First-principles data

PBE gives CeCsO2 [P4/mmm] (+1% uniaxial strain along [001]) a Fermi-surface average of v_F of 0.948 10⁵ m/s, a largest single-site spin moment (m_max) of 0.455 μB, an E_strain of 0.081 meV/atom and an axial stress under uniaxial loading (tensile positive) of 0.280 GPa. HSE03 gives germanium selenide [P6_3mc] a computed minimum direct band gap of 1.542 eV. When GeSe (Pnma) is measured, the smallest direct gap is 1.15 eV (single crystal, room-temperature absorption). PET-MAD-S 1.6 (machine-learned potential) predicts that calcium chloride [Fm-3m] has a G_Hill of 15.14 GPa, an isotropic Young's modulus in the Voigt–Reuss–Hill (VRH) scheme of 40.84 GPa, a second-order elastic constant C11 of 98.73 GPa, a second-order elastic constant C12 of 18.00 GPa and a second-order elastic constant C44 of 6.74 GPa. PET-OMAD-S (machine-learned potential) predicts that silicon carbide [P3m1] has an enthalpy of formation of -0.06 eV per atom. When SiC (phase not stated) is measured, the formation enthalpy is -15 kcal/mol (298 K). HSE06@PBE predicts that In2GaBN4 [Pm] has a computed E_gap of 1.38 eV. PBEsol gives Hf2AlNaO6 [P4/mmm] an enthalpy of formation of -2.50 eV per atom. r²SCAN+rVV10 predicts that Ni2Pd4Si3 [Amm2] has an average volume per atom of 12.9 Å^3/atom. PBEsol predicts that SnPbZn2 [Pm] (-2% biaxial strain in the (001) plane) has a density of electronic states g(E) within roughly 0.2 eV on either side of the Fermi level of 0.410 states/eV per atom and a Fermi-surface average of v_F of 11.02 10⁵ m/s.